Calculated properties

| Formula | Space group | System | Functional | Remark | Result | expt. |
|---|---|---|---|---|---|---|
| ordered PbSn<sub>0.5</sub>Ge<sub>0.5</sub> | P-4m2 | - | MACE-MPA-0 (machine-learned potential) | - | compression modulus 29 GPa | - |
| SnSiGe<sub>2</sub>O<sub>8</sub> | P-1 | (001) in-plane biaxial strain of +1%, no out-of-plane cell relaxation | DFT-PBE | - | CBM effective mass 0.22 mₑ | - |
| C54-TiSi<sub>2</sub> | - | external pressure of 16 GPa | DFT-PBE | - | cell volume per atom 13.0 Å3/atom | TiSi2 (Fddd) at ambient pressure: volume = 14.14 Å³/atom (diffraction) |
| hcp Cu | - | biaxially strained by -0.8% in the (0001) plane | GFN1-xTB (tight binding) | - | E<sub>strain</sub> 0.660 meV per atom; mean in-plane stress (negative in compression) -0.942 GPa | - |
| PbSi2 | P3m1 | - | DFT-PBE | - | calculated density 5.410 g/cm3; mean nearest-neighbour (NN) spacing 2.529 angstrom; unit-cell edge length a 4.228 angstrom; unit-cell edge length c 10.44 angstrom; mean distance d<sub>avg</sub> of the 4 nearest atoms from the Pb site 2.655 angstrom | - |
| SbBN<sub>2</sub> | P-3m1 | +4.5% uniaxial deformation along [0001] | DFT (LDA) | doubtful | CBM effective mass 0.55 mₑ | - |
| SnRb<sub>2</sub>BrClI<sub>4</sub> | I4mm | at the lattice parameters of Cs<sub>2</sub>SnBrClI<sub>4</sub> | DFT-PBEsol | doubtful: the gap is so narrow that the bands may be inverted | harmonic average of the effective mass of holes over crystal directions 0.744 mₑ | - |
| YTiO3 | P63/mmc | - | PW91 | - | density of states within about 0.2 eV of the Fermi energy 0.528 states/eV per atom | - |